DFT results

crystal & symmetry & system & method & remark & result & lab value \\
\hline
CaY3 & P-6m2, No. 187 & (11-20) face, 3.6 Å film & HSE & doubtful: it includes the strain energy of another functional's geometry & surface energy γ 0.92 J m-2 & - \\
CrPdP & - & (10-10)-cut slab, about 11 Å thick, with W for the outermost Cr & GGA-PBEsol & - & mean nearest-neighbour distance 2.357 Å; z_max − z_min of the atomic positions 9.288 Å; substituent–host nearest-neighbor distance in the film 2.358 Å & - \\
BaScO3 & Pm-3m, No. 221 & bismuth dopant on a scandium site, 1 in 8 & GGA-PBEsol & - & DOS near E_F (about ±0.4 eV) 0.845 states/eV per atom & - \\
In4Al4As3Sb5 & Fmm2, No. 42 & neutral arsenic-on-aluminum antisite (next to 2 As and 2 Sb), 32-atom cell & r²SCAN & - & average outward displacement of the defect's nearest neighbors 0.113 Å; maximum host-atom displacement 0.170 Å & - \\
Mg2NiCu & Fm-3m & (110) surface, 8.7 Å film & r²SCAN+rVV10 & doubtful: it includes the strain energy of another functional's geometry & surface energy γ 1.34 J m-2 & - \\
InGa5N2As4 & Pm & Se substituting for As (site 3 of 4), 1 in 8 & r²SCAN+rVV10 & - & calculated highest occupied to lowest unoccupied eigenvalue gap 0.000 eV & - \\
BaTa4O6 & P4/mmm, No. 123 & strontium dopant on a barium site, 1 in 4 & HSE & - & DOS near E_F (about ±0.4 eV) 0.141 states/eV per atom & - \\
SrCu4As2 & P4_2/mnm, No. 136 & neutral arsenic interstitial, 28-atom cell & GGA-PBEsol & - & DOS near E_F (about ±0.4 eV) 0.277 states/eV per atom & - \\
Li2S & P63/mmc & (11-20) surface, 3.9 Å film & GGA-PBEsol & - & surface energy γ 0.44 J m-2 & - \\
Hf3Zr6N & Cmc2_1, No. 36 & (0 1 0) face, 8.4 Å film & HSE03 & - & DOS near E_F (about ±0.2 eV) 0.775 states/eV per atom & - \\
W3Ag2 & C2/m, No. 12 & (1 1 0) face, 8.4 Å film & GGA-PBEsol & - & mean nearest-neighbour distance 2.646 Å; height difference between the highest and lowest nuclei in the film 7.493 Å; minimum interatomic distance 2.646 Å & - \\
NaICl2 & R-3m, No. 166 & neutral iodine-on-sodium antisite, 28-atom cell, from the pure elements & r²SCAN+D3(BJ) & doubtful: it includes the strain energy of another functional's geometry & formation energy E_f 4.76 eV & - \\
Mg6TiO8 & Fm-3m & neutral Ti interstitial, 30-atom cell & r²SCAN & - & maximum host-atom displacement 2.927 Å & - \\
Fe4Ni5 & Immm, No. 71 & (0 1 0) face, 4.4 Å film & GGA-PBEsol & doubtful: a label or description may not fit the structure that was computed & work function Φ 4.35 eV & - \\
TaRhNiZn & I-4m2, No. 119 & tungsten dopant on a tantalum site, 1 in 8 & SOGGA & doubtful: it includes the strain energy of another functional's geometry & substitutional energy 1.31 eV & - \\
Au4InBi & Cmcm & - & GGA-PBEsol & doubtful: it relaxed to a cell whose proportions differ from the given one's by over 8% & DOS near E_F (about ±0.4 eV) 0.336 states/eV per atom & - \\
TiPt3 & I4/mmm, No. 139 & (1 0 0) face, 5.8 Å film & r²SCAN & - & mean nearest-neighbour distance 2.699 Å; height difference between the highest and lowest nuclei in the film 3.854 Å; minimum interatomic distance 2.664 Å & - \\
VSnO2 & R-3m & Pb substituting for Sn, 14.3% Pb & GGA-PBEsol & - & DOS near E_F (about ±0.4 eV) 0.677 states/eV per atom; spin polarization P close to the Fermi level 80.11 %; total spin moment per cell 12.71 μB; maximum local spin moment 1.512 μB & - \\
AgInSe2 & R-3m & (11-20) surface, 9.9 Å film & LDA & doubtful & work function Φ 5.11 eV & - \\
Nb2PdPtGe2 & Pmc21 & - & HSEsol & - & calculated bandgap 0.00 eV & - \\
Al4P3As & P3m1, No. 156 & (11-20) face, 3.9 Å film & MS-PBEl & doubtful: it includes the strain energy of another functional's geometry & surface energy γ 0.68 J m-2 & - \\
Sc4N2Se3 & C2/m, No. 12 & - & r²SCAN & - & calculated maximum gap around the Fermi energy 1.665 eV; calculated highest occupied to lowest unoccupied eigenvalue gap 1.665 eV & - \\
TlFeBr4 & Pnna, No. 52 & (0 0 1) face, 15.2 Å film & GGA-PBEsol & not the ground state & surface energy γ 0.04 J m-2 & - \\
WAs2 & C2/m, No. 12 & vanadium dopant on a tungsten site, 1 in 12 & PET-OMAD-S (machine-learned potential) & - & substitutional energy -1.23 eV & - \\
K2CuIrH6 & P-3m1, No. 164 & - & MACE-MPA-0 (machine-learned potential) & - & lowest zone-center optical phonon frequency (negative if imaginary) -66.68 cm⁻¹ & - \\
Sc3Se2S & Immm, No. 71 & (0 0 1) face, 5.7 Å film & HISS & - & calculated bandgap 0.00 eV & - \\
hexagonal Y2O3 & P-3m1, No. 164 & - & HSE & - & cell volume per atom 13.5 Å3/atom & Y2O3 (Ia-3): volume 14.90 Å³/atom (295 K, diffraction) \\
SnGe2SiSe8 & P2, No. 3 & gallium dopant on a germanium site (site 2 of 2), 1 in 8 & HSE & doubtful: it includes the strain energy of another functional's geometry & substitutional energy 0.44 eV & - \\
V2MoMn & F-43m, No. 216 & (1 1 0) face, 10.4 Å film & r²SCAN & - & DOS near E_F (about ±0.2 eV) 0.911 states/eV per atom & - \\
wurtzstannite Cu2ZnSnS4 & - & cadmium dopant on a zinc site, 1 in 4 & r²SCAN50 & - & calculated highest occupied to lowest unoccupied eigenvalue gap 3.932 eV & - \\
TaPt3Ni & C2/c, No. 15 & (0 0 1) face, 8.9 Å film & r²SCAN & - & DOS near E_F (about ±0.2 eV) 0.974 states/eV per atom & - \\
WV2O5N & Pc & far pair & PET-OMat-S (machine-learned potential) & - & energy change ΔE on forming the pair from isolated defects -0.091 eV & - \\